Calculated properties

- AgCuHgGeTe4 (I-4), Ga substituting for Ge, 1 in 4: optPBE-vdW substitutional energy -0.63 eV
- In2AsSb (110) (Pmc21, #26), 3.9 Å thick film: HSEsol conduction band minimum below the vacuum level 3.53 eV
- Nb4N5 (I4/m), Ag substituting for Nb, 1 in 16: HSE06 (remark: doubtful: the cell isn't fully relaxed) density of electronic states g(E) within roughly 0.4 eV on either side of the Fermi level 0.106 states/eV per atom
- Sr3PbO4 (Pm-3m, #221): PBEsol calculated band-gap energy 1.47 eV
- IrPt3Sb8 (R-3), (0001) surface, 11.2 Å film: vdW-DF2 (remark: doubtful: it includes the strain energy of another functional's geometry) surface formation energy 0.78 J m⁻²
- Sr3LaTaAl3O12 (Amm2), Sn substituting for Al (site 2 of 2), 1 in 6: HSE06 substitutional energy 1.65 eV
- LuScCl4Br2 (C2, #5): r2SCAN+D3(BJ) mean interatomic distance between scandium and its 6 nearest neighbouring atoms 2.549 angstrom, mean interatomic distance between lutetium and its 6 nearest neighbouring atoms 2.635 angstrom
- shandite (Ni3Pb2S2), gallium dopant on a nickel site, site fraction 1/12: HSE06 calculated ε(lowest unoccupied) − ε(highest occupied) 0.000 eV
- LiC2HO2 (P-1), (010) surface, 14.1 Å film: HSE06 conduction band minimum below the vacuum level 2.80 eV
- SrLaO (P-1, #2): r²SCAN lattice constant a 4.160 angstrom, b-axis length 8.235 angstrom, c 13.47 angstrom
- Hf3VC2As2 (P3m1): v2-sregTM density of electronic states g(E) within roughly 0.4 eV on either side of the Fermi level 0.449 states/eV per atom
- Zr3TaW8 (P3m1, #156): PBEsol mean atomic volume 17.9 Å^3/atom
- Mg5Y (101) (P4/mmm, #123), 6.7 Å thick film: HISS (remark: doubtful: it includes the strain energy of another functional's geometry) surface formation energy 0.90 J m⁻²
- Zr2TiSi2 (P4/mbm, #127): HSE06 density of electronic states g(E) within roughly 0.2 eV on either side of the Fermi level 0.646 states/eV per atom
- SrAu2Cu (R-3m, #166): PBEsol density of electronic states g(E) within roughly 0.2 eV on either side of the Fermi level 0.284 states/eV per atom, ⟨vF⟩ 7.796 10⁵ m/s
- SnGe3Te4 (Pm, #6): HSE06 calculated largest gap near EF 0.568 eV, calculated ε(lowest unoccupied) − ε(highest occupied) 0.568 eV
- MgHg2Te3 (Cc), Br substituting for Te (site 1 of 3), 1 in 18: r²SCAN lattice constant a 8.035 angstrom, b-axis length 13.93 angstrom, c 8.055 angstrom, mean distance between the dopant and its 4 nearest neighbours 3.156 angstrom, relative change in volume per atom 1.483 %
- K6Pt3Ge2C16N18 (P1), far pair: HSE06 calculated largest gap near EF 1.548 eV, calculated ε(lowest unoccupied) − ε(highest occupied) 1.548 eV, energy of the pair relative to the two isolated defects -0.712 eV
- Zr2WMoS8 (Pmm2, #25): r2SCAN+D3(BJ) lattice constant a 3.329 angstrom, b-axis length 12.23 angstrom, c 5.898 angstrom
- Co5Te6, film with its surfaces parallel to the (10-11) planes, approx. thickness 11 Å, S instead of the outermost Te: PBEsol work function 4.88 eV
- SrAuSbSe3 (P21/m, #11), sodium dopant on a strontium site, site fraction 1/4: r²SCAN density of electronic states g(E) within roughly 0.4 eV on either side of the Fermi level 0.137 states/eV per atom
- InGa3Te10 (Cm, #8): rev-vdW-DF2 mean atomic volume 32.9 Å^3/atom
- PtPdS4 (C2/m), Cl substituting for S (next to 2 Pd and 1 Pt), 1 in 24: r2SCAN+D3(BJ) total spin moment ms of the cell 1 μ_B, maximum local spin moment 0.187 μ_B
- ZrNH (F-43m, #216): HSE06 calculated direct band gap 2.906 eV
- LaSi (P21/m): HSE06 mean atomic volume 25.7 Å^3/atom; vs measured: LaSi (Pnma): volume 25.16 Å³/atom (diffraction)
- FeCo2Ni (P4mm): PET-OMat-S (machine-learned potential) second-order elastic constant C44 112.2 GPa, νH 0.291, longitudinal sound speed in the polycrystalline material 5.576 km/s, transverse acoustic velocity vT in polycrystalline form 3.029 km/s, θD from elastic constants 452.0 K
- Hf2Zr2TiN5 (I4mm, #107): vdW-DF3-opt1 (remark: doubtful: it includes the strain energy of another functional's geometry) formation energy -2.01 eV atom⁻¹
- MgHfAs2 (11-20) (R-3m, #166), 5.7 Å thick film: MS1 work function 4.25 eV
- Cr2InCl6 (11-20) (P-31m, #162), 6.2 Å thick film: LDA conduction band minimum below the vacuum level 5.41 eV
- Cs4Sn2Br3ClI4 (C2/m, #12): TM (remark: doubtful: it includes the strain energy of another functional's geometry) Cs2SnCl2I2–Cs2SnBr2I2 mixing energy (I4/mmm endmembers as reference) 0.825 meV atom⁻¹
- MgZn4Se4Te (Cm, #8), neutral selenium vacancy (site 4 of 4), vs. pure elements, 30 atoms/cell: AM05 (remark: doubtful: it includes the strain energy of another functional's geometry) formation enthalpy 3.61 eV
- α-CuI2O6, nitrogen dopant on an oxygen site (site 3 of 6), site fraction 1/24: SevenNet-l3i5 (machine-learned potential) substitutional energy 3.85 eV